First-principles data

evGW0 from r2SCAN run on Li2HgSn2F12 in Cmm2, #35 finished: least direct gap by evGW0 = 7.75 eV
evGW0 from r2SCAN run on ZnBe3O4 in I-42m, #121 finished: least direct gap by evGW0 = 7.92 eV
evGW0 from r2SCAN run on zircon-type scandium arsenate finished: least direct gap by evGW0 = 7.30 eV
evGW0 from r2SCAN run on Ba2GaSbO6 in Fm-3m, #225 finished: least direct gap by evGW0 = 2.78 eV
evGW0 from r2SCAN run on CaSnTe2 in P4/mmm, #123 finished: least direct gap by evGW0 = 0.63 eV
evGW0 from r2SCAN run on 2H-AuAlO2 in P63/mmc, #194 finished: least direct gap by evGW0 = 2.90 eV
evGW0 from r2SCAN run on Mg2SiO4 in Fd-3m finished: least direct gap by evGW0 = 9.00 eV; vs measured: Mg2SiO4 (Pnma): optical gap 8.4 eV (optical absorption and reflectivity)
evGW0 from r2SCAN run on Ba3Ge4Te in I4/mcm finished: least direct gap by evGW0 = 1.20 eV
evGW0 from r2SCAN run on AgInTe2 in I-42d finished: least direct gap by evGW0 = 1.05 eV; vs measured: smallest direct gap 1.12 eV (300 K, absorption)
evGW0 from r2SCAN run on Bi8In3IrTa4O28 in P1 finished: least direct gap by evGW0 = 2.61 eV
evGW0 from r2SCAN run on Tl4SiCS6 in P-1, #2 finished: least direct gap by evGW0 = 2.85 eV
evGW0 from r2SCAN run on 2H-SnS2 in P-3m1 finished: least direct gap by evGW0 = 3.09 eV; vs measured: smallest direct gap 2.88 eV (CdI2 type, single crystal, forbidden direct transitions, optical absorption)